Computed values

CdY2P2Br2 (R3m, no. 160) / DFT-HSE06 / computed band-gap energy: 1.2 eV
Ti2MnOs (Fm-3m) / DFT-PBEsol / density of states N(E) averaged over approximately E_F ± 0.2 eV: 0.670 states/eV per atom / average band velocity magnitude at E_F: 4.214 10⁵ m/s / spin polarisation of the electronic states near the Fermi level: -29.51 % / largest on-site spin moment: 0.714 μB
MgHgZnTe3 (Imm2) / DFT-PBEsol / average volume per atom: 32 Å³ per atom
rutile titanium dioxide, +0.75% (001) biaxial strain / DFT-PBE / computed lowest direct band-gap energy E_dir: 1.841 eV; vs experiment: unstrained TiO2 (rutile, P42/mnm): smallest direct gap 3.2 eV
SnGeInSb3Te8 (Pm, no. 6) / WC / computed band-gap energy: 0.0 eV
SnSiO4 (Cc) / MACE-MPA-0 (machine-learned potential) (remark: doubtful: it relaxed to a cell whose proportions differ from the given one's by over 8%) / E_f: -2.2 eV per atom
Cd2Sn2MgS5 (Imm2, no. 44), +1.6% (010) biaxial strain / r²SCAN+rVV10 / density of states N(E) averaged over approximately E_F ± 0.2 eV: 0.118 states/eV per atom
orthorhombic perovskite potassium niobate, -1% (100) biaxial strain / PET-OMat-S (machine-learned potential) / E_strain: 1.163 meV/atom / ⟨σ_∥⟩ (tension positive): -1.455 GPa
NbBiAg2O6 (R-3, no. 148) / optB88-vdW (remark: doubtful: it includes the strain energy of another functional's geometry) / E_f: -1.4 eV per atom
Mg2Br3I (P3m1, no. 156) / PBE+D3(BJ) / average volume per atom: 28 Å³ per atom
VSnS4 (P2/m) / r²SCAN+D3(BJ)-ATM / magnetic moment per atom: 0.2 Bohr magnetons per atom
CuAgYBaO5 (P4mm, no. 99), under biaxial strain of +1% in the (001) plane, other dimensions fixed / DFT-PBE / average nearest-neighbour interatomic distance: 2.174 Å / shortest Y–X distance (X in the first shell): 2.436 Å / d_max from Y to its first coordination shell: 2.448 Å
ZnHgSSe (P3m1, no. 156) / DFT-PBEsol / E_f: -0.4 eV per atom
scandium monotelluride (ScTe) (P63mc, no. 186) / DFT-PBE / average volume per atom: 34 Å³ per atom; vs experiment: ScTe (P63/mmc): volume 24.71 Å³/atom (293 K, diffraction)
CuMgO2 (P-6m2, no. 187) / DFT (LDA) (remark: doubtful: it includes the strain energy of another functional's geometry) / E_f: -1.9 eV per atom
mercury sulfide (HgS) (P63mc, no. 186), under +1.12% shear between [11-20] and [1-100] / LAK / E_strain: 0.047 meV/atom / σ_shear: 0.123 GPa
BiSb3Te6 (R3m, no. 160), -0.5% (0001) biaxial strain / PBE+D3(BJ) / E_strain: 0.377 meV/atom / ⟨σ_∥⟩ (tension positive): -0.368 GPa
SnZrBa2O6 (Fm-3m, no. 225) / rigid-ion Morse (force field) (remark: without LO-TO splitting) / highest phonon wavenumber at q = 0 (without LO–TO splitting): 875 1/cm
AlIn3O6 (Cm) / MACE-MPA-0 (machine-learned potential) (remark: without LO-TO splitting) / highest phonon wavenumber at q = 0 (without LO–TO splitting): 671 1/cm
GaAlWO6 (P-421m), +0.5% biaxial strain in the (001) plane / DFT-PBE / average volume per atom: 10 Å³ per atom
GeSiO4 (P21212, no. 18), +2.4% (100) biaxial strain / DFT-PBEsol (remark: without LO-TO splitting) / highest phonon wavenumber at q = 0 (without LO–TO splitting): 805 1/cm
TiMoSe2Te2 (P3m1, no. 156) / rev-vdW-DF2 / average volume per atom: 24 Å³ per atom
TiZrPtS6, atomically thin sheet / RPBE / hole effective mass (harmonic mean over directions): 0.424 m0
HgZnI4 (P-4m2, no. 115) / PBE+D3(BJ) / C13: 10.27 GPa / C33: 16.55 GPa / C44: 6.23 GPa
GaAlSb2 (R3m) / revPBE / average volume per atom: 31 Å³ per atom
InBPAs (Pmm2, no. 25) / PET-MAD-S 1.6 (machine-learned potential) / average volume per atom: 19 Å³ per atom
In2GaN3 (P-3m1) / PW91 (remark: doubtful: the gap is so narrow that the bands may be crossed or inverted) / computed lowest direct band-gap energy E_dir: 0.202 eV
ZnSnMg4O6 (P2/m, no. 10) / mBJ / computed band-gap energy: 1.3 eV
thallium bismuth sulfide (TlBiS2) (R-3m, no. 166), uniaxial strain ε = -2.4% along [11-20] / DFT-PBEsol / E_strain: 2.754 meV/atom / uniaxial tensile stress (negative in compression): -1.377 GPa
WMoTe4 (P-6m2), +3% biaxial strain in the (0001) plane / HSE06@PBE / computed band-gap energy: 0.9 eV
AlB3N4 (Pmm2, no. 25), under 1.5 GPa / rev-vdW-DF2 / d_max from B to its first coordination shell: 1.499 Å / ΔV/V_0: -3.490 %
Cu2InGaO4 (P-3m1), -1% biaxial strain in the (10-10) plane / DFT-PBE / average volume per atom: 13 Å³ per atom